DFT results

Q: What does hybrid DFT (HSE06) give for ordered SnPbSe0.5Te1.5 [P3m1]?
A: The calculated minimum vertical band gap is 0.623 eV.

Q: What does WC give for SnPbO3 [P4mm]?
A: The calculated minimum vertical band gap is 2.109 eV.
In the lab, SnPbO3 (Fd-3m) shows a band gap of 2.8 eV (powder, UV-vis diffuse reflectance).

Q: What does hybrid DFT (HSE06) give for BaSiP2O8 [C2/m] (-0.8% biaxial strain in the (001) plane)?
A: The calculated minimum vertical band gap is 7.503 eV, the E_strain is 1.708 meV atom⁻¹ and the direction-averaged in-plane stress σip (positive for tension) is -2.248 GPa.

Task: estimate the hybrid DFT (HSE06) result for ScSiO [R-3m] (on the lattice of YSiO).
Answer: calculated minimum vertical band gap 1.291 eV, hole eff. mass (directional harmonic avg.) 0.715 mₑ and median optical transition energy 3.703 eV

Q: What does DFT-PBEsol give for SnSe [I4/m] (at 1 GPa)?
A: The calculated minimum vertical band gap is 0.850 eV.
As measured, SnSe (Pnma) at ambient pressure has a smallest direct gap of 1.3 eV (bulk).

Q: What does hybrid DFT (HSE06) give for ZrTh2O6 [P-3m1]?
A: The calculated minimum vertical band gap is 5.604 eV.

Q: What does sX-LDA give for C18H14O2Se2 [P-1] (on the lattice of C18H14O2S2)?
A: The calculated minimum vertical band gap is 1.212 eV.

Task: estimate the DD-r2SCANH result for C10H4N2S2 [P21/c] (+1% biaxial strain in the (010) plane).
Answer: calculated minimum vertical band gap 3.773 eV

Q: What does ωB97X give for Zr2BiNaO6 [C2/m]?
A: The calculated minimum vertical band gap is 8.860 eV.

Q: What does M06-SX give for GaCdPSe [R3m]?
A: The calculated minimum vertical band gap is 1.615 eV.

Q: What does DD-RSH-CAM give for UO2F2 [R-3m]?
A: The calculated minimum vertical band gap is 8.723 eV.

Q: What does HSE06+D3 give for As2S3 [P-1] (+0.5% uniaxial strain along [010])?
A: The calculated minimum vertical band gap is 3.075 eV, the E_strain is 0.049 meV atom⁻¹ and the applied uniaxial stress (σ > 0 for tension) is 0.093 GPa.
In experiments on unstrained As2S3 (phase not stated), the smallest direct gap is 2.9 eV (single crystal, optical absorption and reflectivity).

Q: What does MGGAC give for Cd3Mg3SSe5 [P3m1]?
A: The calculated minimum vertical band gap is 2.330 eV.

Q: What does GW (G0W0 from r2SCAN) give for C6H4N2Se [P21/c]?
A: The calculated minimum vertical band gap is 5.708 eV.

Task: estimate the DFT (r2SCAN) result for SnK2F6 [Fm-3m].
Answer: calculated minimum vertical band gap 6.477 eV

Q: What does MS2 give for α-GeTe [R3m] (+4.5% shear strain between [1-100] and [11-20]) (remark: doubtful: the gap is so narrow that the bands may be crossed or inverted)?
A: The calculated minimum vertical band gap is 0.639 eV.